First-principles data

According to PET-OMat-S (machine-learned potential), orthorhombic Ir₂TiWO₈ (space group Cmm2, no. 35) (-0.5% (100) biaxial strain) has a cell volume per atom of 11.2 Å^3/atom. At the PET-OMat-S (machine-learned potential) level, cubic Pt₇Ge (space group Fm3̄m, no. 225) (uniaxial strain ε = +2% along [110]) shows a cell volume per atom of 15.6 Å^3/atom. According to DFT-LDA, monoclinic Bi₂Sn₂Ag₃Cu₃ (space group Pm, no. 6) has a cell volume per atom of 19.2 Å^3/atom. At the SevenNet-0 (machine-learned potential) level, tetragonal Ta₂ZrC₃ (space group I4/mmm, no. 139) shows a cell volume per atom of 11.8 Å^3/atom. According to r2SCAN+SOC, cubic ordered Mg₀.₅Zn₀.₅Pd (space group Pm3̄m, no. 221) has a cell volume per atom of 14.7 Å^3/atom. At the SOGGA level, trigonal NbHfCGe (space group P3̄m1, no. 164) shows a cell volume per atom of 14.6 Å^3/atom. According to GGA-PBEsol, orthorhombic NiFePt₂ (space group Imm2, no. 44) has a cell volume per atom of 13.2 Å^3/atom. According to LAK, tetragonal ZrAl₂BaO₆ (space group P4/mmm, no. 123) (20 GPa) has a cell volume per atom of 9.9 Å^3/atom. At the DFT-LDA level, rhombohedral Sn₆AgCo (space group R3̄, no. 148) shows a cell volume per atom of 23.1 Å^3/atom. According to AM05, rhombohedral Fe₃N₂ (space group R3̄c, no. 167) (120° magnetically ordered state) has a cell volume per atom of 8.5 Å^3/atom. According to MACE-MPA-0 (machine-learned potential), orthorhombic ordered Hf₀.₅Ti₀.₅TaSi₂ (space group Pmmm, no. 47) has a cell volume per atom of 15.8 Å^3/atom. At the r²SCAN level, monoclinic Cu₂SiS₃ (-1.5% (001) biaxial strain) shows a cell volume per atom of 17.1 Å^3/atom. According to r²SCAN, trigonal Al₆Cu₂CoIr (space group P3m1, no. 156) has a cell volume per atom of 14.6 Å^3/atom. At the optPBE-vdW level, TlSe-type In₀.₅Ga₀.₅Se (+2.4% (001) biaxial strain) shows a cell volume per atom of 28.2 Å^3/atom. At the optB88-vdW level, tetragonal germanium oxide (GeO₂) (space group I4₁/amd, no. 141) shows a cell volume per atom of 11.0 Å^3/atom. In experiments on GeO2 (P42/mnm), the volume is 9.26 Å³/atom (diffraction). According to r2SCAN+D3(BJ), monoclinic C₁₀H₆B₂F₄N₄ (space group C2/m, no. 12) has a cell volume per atom of 10.3 Å^3/atom. Experimentally, it has a volume of 11.02 Å³/atom (295 K, diffraction). According to PBEsol+D3, tetragonal ordered Al₀.₈Ga₀.₂As (space group I4̄, no. 82) has a cell volume per atom of 22.9 Å^3/atom. At the r²SCAN level, Ni2PtCu4Al3 (space group P3m1) shows a cell volume per atom of 13.8 Å^3/atom. At the GGA-PBEsol level, 2H-TaLiS₂ (uniaxial strain ε = -1% along [11̄00]) shows a cell volume per atom of 15.3 Å^3/atom. At the r²SCAN level, monoclinic Zr₂Hf₃N₄ (space group C2/m, no. 12) (-2.4% (001) biaxial strain) shows a cell volume per atom of 12.7 Å^3/atom. At the GGA-PBEsol level, vacancy-ordered double perovskite cesium titanium(IV) iodide shows a cell volume per atom of 40.5 Å^3/atom. According to GGA-PBEsol, orthorhombic PtSeO₄ (space group Cmcm, no. 63) has a cell volume per atom of 11.7 Å^3/atom. According to PBEsol+D4, monoclinic CmS₂ (space group P2₁/m, no. 11) has a cell volume per atom of 18.9 Å^3/atom. According to rigid-ion Morse (force field), triclinic TiCaSiGeO₇ (space group P1, no. 1) has a cell volume per atom of 12.1 Å^3/atom.